According to PET-OMat-S (machine-learned potential), HfNi4Sn (space group F-43m) has a volume of 13.7 Å³ per atom. At the GW (G0W0 from PBE) level, BiBr (space group C2/m) (remark: doubtful: the step to a band edge, which was taken from another method's bands, may not hold here) shows a computed band gap of 1.31 eV. According to vdW-DF-C09, WMoO6 (space group Pmc21) (+1.5% biaxial strain in the (001) plane, other dimensions held) has a mean electron mass of 0.96 electron masses. According to PBEsol, zinc-blende CuCl (started as zinc blende) has an energy of formation of -0.41 eV per atom. Measurements on it find a formation enthalpy of -136 kJ/mol (cubic). At the LDA level, WS2 (space group P63/mmc, No. 194) (+4.5% uniaxial strain along [1-100], other dimensions held) shows an energy relative to the unstrained cell of 26.16 meV/atom and a uniaxial stress, positive in tension of 10.55 GPa. According to PW91, CaGaAl2As (space group P3m1, No. 156) (-2% uniaxial strain along [0001]) has a volume of 22.0 Å³ per atom. At the SCAN level, cadmoselite (CdSe) (started as Cmc21) shows an energy relative to the wurtzite structure of 0.00 meV/atom. According to PBE, ordered Ga0.75Al0.25N (space group Cm, No. 8) (remark: without LO-TO splitting) has a top optical phonon of 676 cm⁻¹. At the r2SCAN level, Si5C3 (space group Pm, No. 6) (at 3 GPa) shows a longest distance from Si to its first shell of neighbours of 2.744 Å and a change in volume of -2.090 %. According to r2SCAN, ordered Ta0.2Nb0.8N (space group R-3m, No. 166) has a density of states within about 0.2 eV of the Fermi level of 0.460 states/eV per atom. According to PBEsol, erniggliite (Tl2As2SnS6) has a lattice constant a of 6.652 Å, a lattice constant c of 7.143 Å, a density of 5.276 g/cm³ and a mean distance to the nearest neighbour of 2.453 Å. Experimentally, it has a = 6.68, c = 7.164 Å (diffraction) and a density of 5.24 g/cm³ (erniggliite, X-ray density). According to LDA, Mn3O2F4 (space group Pmn21, No. 31) has a computed band gap of 0.00 eV. At the PBE+D3(BJ) level, Bi2Te3 (space group R-3m, No. 166) (+1% biaxial strain in the (0001) plane, other dimensions held) shows a mean distance to the nearest neighbour of 3.115 Å, a shortest distance from Te to its first shell of neighbours of 3.081 Å and a longest distance from Te to its first shell of neighbours of 3.253 Å. At the PBE level, YInGa2O6 (space group Cm, No. 8) (-1.2% uniaxial strain along [100]) shows a mean electron mass of 0.27 electron masses. At the LDA level, Sr2SiN2Cl2 (space group C2/m, No. 12) shows a volume of 21.0 Å³ per atom. At the GW (G0W0 from PBE) level, HfZrO4 (space group Pc) (+2.4% uniaxial strain along [010]) shows a computed band gap of 5.64 eV.